Compound, Space group, Case, Theory, Result, measured
AlYCu2, Fm-3m, constrained to the AlYAg2 lattice, PET-OMAD-S (machine-learned potential), elastic stiffness c11 69.45 GPa; elastic stiffness c12 37.00 GPa; elastic stiffness c44 -33.40 GPa, -
NpBr3 (neptunium tribromide), P63/m, +1.6% equibiaxial strain in (0001), HSE06, volume per atom 31.0 Å^3/atom, unstrained NpBr3 (P63/m): volume 29.73 Å³/atom (diffraction)
AuCuFe2O4, P-6m2, -, LDA, DOS within ~0.2 eV of E_F 1.187 states/eV per atom; spin polarization near the Fermi level -19.78 %; maximum local spin moment 3.117 μB, -
PbHg2S3, Cc, -, r2SCAN, mean distance between the lead site and the 4 closest atoms 2.833 Å, -